Computed values

According to r²SCAN, Au2MgO4 in I4_1/a has a formation energy of -0.97 eV/atom.

According to BLYP+D3(BJ), HgMg5O6 in Amm2 has a formation energy of -2.60 eV/atom.

At the PET-OMat-S (machine-learned potential) level, C2Hf3MoN4Zr2 in Amm2 shows a formation energy of -1.31 eV/atom.

According to PET-OMat-S (machine-learned potential), Nd3BaN in Pm-3m has a formation energy of -0.27 eV/atom.

At the GGA-PBEsol level, SSeTl in P2_1/c shows a formation energy of -0.02 eV/atom.

According to AM05, La3Sn in Pm-3m has a formation energy of -0.51 eV/atom.

According to LDA, ScMoCr4 in F-43m has a formation energy of 0.03 eV/atom.

According to mBEEF, Cd3Ga3SSb3Se2 in Cm (remark: doubtful: it includes the strain energy of another functional's geometry) has a formation energy of -0.44 eV/atom.

According to vdW-DF-cx, Cu4LiNb in F-43m has a formation energy of 0.16 eV/atom.

According to GGA-PBEsol, AsIn4N2P in Pmm2 has a formation energy of 0.08 eV/atom.

According to rVV10, AsAuTe in Cm has a formation energy of 0.01 eV/atom.

At the HSE level, AlLuSi2 in P-3m1 (remark: doubtful: it includes the strain energy of another functional's geometry) shows a formation energy of -0.40 eV/atom.

Experiment gives AlO4P (phase not stated) a formation enthalpy of -1733.8 kJ/mol, or -2.9949 eV/atom (single crystal, 298 K). At the LDA level, AlO4P in I-4 shows a formation energy of -2.88 eV/atom.

According to TM, PtTi3 in P6_3/mmc (remark: doubtful: it includes the strain energy of another functional's geometry) has a formation energy of -0.45 eV/atom.

According to PET-OMat-S (machine-learned potential), CaFe2As2 in P-3m1 (remark: not the ground state) has a formation energy of -0.42 eV/atom.

At the LAK level, BeBr4Zn in I222 (remark: doubtful: it includes the strain energy of another functional's geometry) shows a formation energy of -1.24 eV/atom.

According to MACE-MPA-0 (machine-learned potential), InN4ScZr2 in Cmmm has a formation energy of -1.20 eV/atom.

According to r²SCAN, GaN4PZn2 in I-4 has a formation energy of -0.59 eV/atom.

At the r²SCAN level, C2Mo3N2Ta in P3m1 shows a formation energy of -0.38 eV/atom.

At the r2SCAN+SOC level, WNbCSn in P-3m1 shows a formation energy of -0.09 eV/atom.

At the rVV10 level, Be2Bi3PSi2 in C2 (remark: doubtful: it includes the strain energy of another functional's geometry) shows a formation energy of 0.21 eV/atom.

According to BLYP, Cs2F6K3Li in C2 (remark: doubtful: it includes the strain energy of another functional's geometry) has a formation energy of -2.76 eV/atom.

Measurements on HgS (F-43m) find a formation enthalpy of -46.7 kJ/mol (298.15 K, critically selected value). At the HSE level, metacinnabar (HgS) shows a formation energy of -0.25 eV/atom.

According to r2SCAN+rVV10, Co2Fe3Zr in Imm2 has a formation energy of -0.16 eV/atom.

At the LDA level, Ga3Nb2Pd3 in C222 (remark: doubtful: it includes the strain energy of another functional's geometry) shows a formation energy of -0.33 eV/atom.

At the PET-OMat-S (machine-learned potential) level, Hf4Sn2TiZr in I4/mmm shows a formation energy of -0.26 eV/atom.

At the r²SCAN level, Cs2F5MoO in I4mm shows a formation energy of -2.91 eV/atom.

According to GGA-PBEsol, Be2Ta3 in P4/mbm has a formation energy of -0.16 eV/atom.

At the r2SCAN+D3(BJ) level, Ta2CB in P-6m2 shows a formation energy of -0.43 eV/atom.

At the HSE level, In3AlP3Sb in R3m shows a formation energy of -0.33 eV/atom.

According to WC, MgSb2Sr2 in Cmc2_1 has a formation energy of -1.02 eV/atom.

According to HSE, CaGe2MgRh2 in P-3m1 has a formation energy of -0.79 eV/atom.